We ran MACE-MPA-0 (machine-learned potential) on Os2B3 [P63/mmc] and found that its bulk modulus is 315 GPa. Experimentally, it has a bulk modulus of 402 GPa (295 K, energy-dispersive XRD in a Paris-Edinburgh cell to 5.4 GPa).
We ran MACE-MPA-0 (machine-learned potential) on CoCu2I4 [Fmm2] and found that its G_VRH is 9.14 GPa, its Young's modulus E in the Hill approximation is 23.31 GPa, its Poisson's ratio from the Hill-averaged bulk and shear moduli is 0.275, its longitudinal wave speed c_L in a polycrystal is 2.385 km s⁻¹, its transverse sound velocity v_t of the polycrystalline aggregate is 1.328 km s⁻¹ and its θ_D from the mean sound velocity is 139.0 K.
When Cu2Sn2Te3 [P21/c] (at 1 GPa) is calculated with GGA-PBEsol, the theoretical VBM–CBM gap is 0.0 eV.
We ran SevenNet-0 (machine-learned potential) on wolframite-type nickel molybdate and found that its volume is 11 Å³/atom.
When FeH4Na2 [I4/mmm] is calculated with PET-OMat-S (machine-learned potential) (remark: without LO-TO splitting), the highest phonon wavenumber at q = 0 (without LO–TO splitting) is 1544 cm⁻¹.
We ran r²SCAN on TiPtNiCd [I-4m2] and found that its mass per unit volume is 11.43 g cm⁻³, its mean nearest-neighbour distance is 2.740 Å, its a is 4.019 Å, its c is 7.449 Å and its average distance from the Cd site to its 12 nearest neighbors is 2.774 Å.
We ran SevenNet-l3i5 (machine-learned potential) on Co8TaY3 [R3m] and found that its C44 is 22.29 GPa, its Poisson's ratio from the Hill-averaged bulk and shear moduli is 0.421, its longitudinal wave speed c_L in a polycrystal is 4.022 km s⁻¹, its transverse sound velocity v_t of the polycrystalline aggregate is 1.489 km s⁻¹ and its θ_D from the mean sound velocity is 206.7 K.
We ran r²SCAN on CoFe5GeMn [P2/m] (biaxially strained by +2% in the (100) plane) and found that its volume is 12 Å³/atom.